formula  symmetry  case  method  remark  result  experimental value
HfVO4  Pc, #7  -1.5% biaxial strain parallel to (010)  GGA-PBEsol  -  longest distance from Hf to its first shell of neighbours 2.190 Å; strain normal to the (010) plane 1.730 %  -
Hf2Zr2SnS10  P-3m1, #164  +1.5% biaxial strain in (0001), no Poisson relaxation  PBE0@PBE  -  calculated smallest direct gap 3.217 eV  -
Nb4C3Hf  P6_3/mmc, #194  -3% biaxial strain parallel to (0001)  GGA-PBEsol  -  lattice constant a 3.029 Å; lattice constant c 25.88 Å; density 9.468 g/cm³; mean distance to the nearest neighbour 2.266 Å; shortest distance from Nb to its first shell of neighbours 2.127 Å; longest distance from Nb to its first shell of neighbours 2.206 Å  -
ordered Sn0.125Si0.375Ge0.5  Amm2, #38  -3% biaxial strain parallel to (010)  GFN1-xTB (tight binding)  -  energy relative to the unstrained cell 17.13 meV/atom; mean in-plane stress, positive in tension -3.727 GPa  -
FePdCo2  I4/mmm, #139  -  PET-OMat-S (machine-learned potential)  -  volume 12.3 Å³ per atom  -
wurtzite cuprous chloride  -  +2% [1-100] uniaxial strain  GGA-PBE  without LO-TO splitting  top optical phonon 244 cm⁻¹  unstrained CuCl (F-43m): highest zone-centre phonon = 173 cm⁻¹ (single crystal, 80 K, Raman)
ordered Ta0.5Nb0.5N  P3m1, #156  -  DFT-LDA  -  density of states within about 0.2 eV of the Fermi level 0.257 states/eV per atom; mean Fermi velocity 3.211 10⁵ m/s  -
matlockite PbFCl  P4/nmm, #129  -  revPBE+D3(BJ)  -  calculated band gap 3.61 eV  band gap = 5.2 eV (single crystal, reflection spectroscopy)